When HfVCd (I4mm) is calculated with DFT (PBE), the calculated band gap E$_{g}$ is 0.00 eV.

When ZrMoO5 (Pm) is calculated with GW (G0W0 from PBE), the calculated band gap E$_{g}$ is 1.90 eV.

We ran r2SCANh on indium gallium oxide (InGaO$_{3}$) (R3c, rhombohedral) and found that its calculated band gap E$_{g}$ is 3.25 eV. Measurements on InGaO3 (β-Ga2O3 type, C2/m) find a band gap of 3.3 eV (approximate).

We ran PBEsol+D3 on silver indium telluride (AgInTe$_{2}$) (P$\bar{4}$m2, tetragonal) (shear strain of +1.2% between the [001] and [110] directions) and found that its calculated band gap E$_{g}$ is 0.00 eV. When unstrained AgInTe2 (I-42d) is measured, the band gap is 1.0 eV (bulk).

When LaAl$_{2}$BO$_{6}$ (R32, rhombohedral) is calculated with HSE06@PBE, the calculated band gap E$_{g}$ is 4.79 eV.

When strontium indium vanadium oxide (Sr$_{2}$InVO$_{6}$) (Fm$\bar{3}$m, cubic) (shear strain of +2.25% between the [110] and [001] directions) is calculated with PBE0, the calculated band gap E$_{g}$ is 3.82 eV.

We ran HSE06 hybrid DFT on a freestanding sheet of niobium rhenium sulfide (NbReS$_{4}$) (remark: doubtful: the gap is so narrow that the bands may be crossed or inverted) and found that its calculated band gap E$_{g}$ is 0.02 eV.

When Lu$_{2}$PCl$_{2}$Br (P2/m, monoclinic) is calculated with rev-vdW-DF2, the calculated band gap E$_{g}$ is 1.72 eV.

When a freestanding sheet of tin oxide (SnO) (in-plane uniaxial ε = +4%, ⊥ shortest lattice translation) is calculated with HSE06@PBE, the calculated band gap E$_{g}$ is 3.27 eV.

When titanium oxide (TiO$_{2}$) (P4$_{2}$/nmc, tetragonal) is calculated with HSE03, the calculated band gap E$_{g}$ is 3.71 eV. Measurements on TiO2 (phase not stated) find a band gap of 3.05 eV (at T above 800 K).

When wurtzite ZnTe is calculated with HSE06@PBE, the calculated band gap E$_{g}$ is 2.26 eV. Experiment gives ZnTe (P63mc) a band gap of 2.3 eV (nanostructure, micro-photoluminescence of single nanowires at room temperature).

We ran GW (G0W0 from PBE) on hafnium zirconium oxide (HfZrO$_{4}$) (Cmmm, orthorhombic) (shear strain of +4.5% between the [100] and [010] directions) and found that its calculated band gap E$_{g}$ is 5.18 eV.

We ran PBE+D4 on KI (P63/mmc) (at 1 GPa) and found that its calculated band gap E$_{g}$ is 4.02 eV. Experiment gives KI (B1 (NaCl-type), Fm-3m) at ambient pressure a band gap of 6.2 eV.

When GeSi$_{3}$ (R3m, rhombohedral) (under biaxial strain of -0.75% in the (0001) plane) is calculated with r2SCAN meta-GGA, the calculated band gap E$_{g}$ is 0.66 eV.

We ran PBE0@PBE on Rb$_{2}$GeSe$_{3}$ (C2/m, monoclinic) (under biaxial strain of -1.5% in the (001) plane) and found that its calculated band gap E$_{g}$ is 3.06 eV.

We ran GW (G0W0 from PBE) on InGaPAs (Pm) (+3% biaxial strain in the (100) plane, other dimensions held) (remark: doubtful: the step to a band edge, which was taken from another method's bands, may not hold here) and found that its calculated band gap E$_{g}$ is 0.00 eV.